First-principles data

## ordered VS1.5Se0.5 [P3m1], on the lattice of Cr2S3Se
rev-vdW-DF2 results
total magnetic moment per atom: 0.17 μB per atom

## BaLa2FeS5 [I4/mcm], spins ferromagnetic
revM06 results
total magnetic moment per atom: 0.44 μB per atom

## cubic perovskite strontium ferrate(IV) [Pm-3m], -1% biaxial strain in the (001) plane
PBEsol results
total magnetic moment per atom: 0.69 μB per atom
experimental value: unstrained SrFeO3 (Pm-3m): saturation moment per atom = 0.7 μB (in a saturating field, 4 K, pulsed-field magnetization along [111])

## AgCrTe2 [Cm]
LDA results
remark: not the ground state
total magnetic moment per atom: 0.00 μB per atom

## CrTiBr5 [Immm]
TM results
total magnetic moment per atom: 0.71 μB per atom

## Sr2LaFe3O9 [P-3m1]
r²SCAN results
total magnetic moment per atom: 0.80 μB per atom

## RbPrSe2 [R-3m], at 1 GPa
PBEsol results
total magnetic moment per atom: 0.50 μB per atom

## Mo2IrO6 [P-3m1]
LDA results
remark: not the ground state
total magnetic moment per atom: 0.39 μB per atom

## elpasolite Rb2NaNiF6
TASK results
total magnetic moment per atom: 0.10 μB per atom

## BaFeSeO6 [C2], spins up-up-down-down
HSE06 results
total magnetic moment per atom: 0.00 μB per atom

## CoNi6Sb [P4/mmm], +0.5% biaxial strain in the (110) plane
r²SCAN results
total magnetic moment per atom: 0.59 μB per atom

## BaMn2Si2 [I4/mmm]
r²SCAN results
remark: doubtful: it relaxed to a cell whose proportions differ from the given one's by over 8%
total magnetic moment per atom: 0.00 μB per atom

## Ru2Ni3Ag3 [Pmm2]
PBEsol results
total magnetic moment per atom: 0.63 μB per atom

## HfCr2N [Cm]
MS-B86bl results
remark: doubtful
total magnetic moment per atom: 0.53 μB per atom

## Co2NiAg [P2_1/m]
vdW-DF-cx results
total magnetic moment per atom: 0.95 μB per atom

## SbNiO3 [Pnma]
PBEsol results
remark: not the ground state
total magnetic moment per atom: 0.19 μB per atom

## BaLaFeTaO6 [I-4], -1.6% uniaxial strain along [100]
PBEsol+SOC results
total magnetic moment per atom: 0.40 μB per atom

## Np2Pt2Sn [P4/mbm]
LDA (VWN) results
total magnetic moment per atom: 1.43 μB per atom

## MnAu2Ag6 [P-1], -2% uniaxial strain along [100]
WC results
total magnetic moment per atom: 0.47 μB per atom

## ZnRuPd6 [P4/mmm]
optPBE-vdW results
total magnetic moment per atom: 0.35 μB per atom

## NpAsTe [P4/nmm]
HSE06 results
total magnetic moment per atom: 1.16 μB per atom

## LaRuMnSi2 [I-4m2]
PBEsol+SOC results
total magnetic moment per atom: 0.50 μB per atom

## Y2FeAu [P4/mmm], +1.5% biaxial strain in the (001) plane
HSE06 results
remark: doubtful
total magnetic moment per atom: 0.54 μB per atom

## Sc3CoPt2 [P4/mmm], +1.5% biaxial strain in the (001) plane
PBEsol results
remark: doubtful
total magnetic moment per atom: 0.08 μB per atom

## Mn2PtPdNi2 [P4/mmm], at 4 GPa
PBEsol+SOC results
total magnetic moment per atom: 1.47 μB per atom

## Co3Pt8 [C2/m]
r²SCAN results
total magnetic moment per atom: 0.80 μB per atom

## Ti3Si [Fm-3m]
PBEsol results
total magnetic moment per atom: 0.36 μB per atom

## FePtAgCu [I-4m2]
vdW-DF2 results
total magnetic moment per atom: 0.82 μB per atom

## MnFe2Si [P4/mmm], spins up-up-down
r²SCAN results
total magnetic moment per atom: 0.29 μB per atom
experimental value: MnFe2Si (Fm-3m): saturation moment per atom = 0.525 μB (magnetization)

## PbMn2Cl6 [P-31m], +1% uniaxial strain along [0001]
r²SCAN results
total magnetic moment per atom: 1.11 μB per atom

## Fe5Ni4Si3 [Imm2], Imm2 order with 50% unlike pairs
PBEsol results
total magnetic moment per atom: 0.82 μB per atom

## Mn2TiS4 [Cm]
PBEsol results
total magnetic moment per atom: 0.36 μB per atom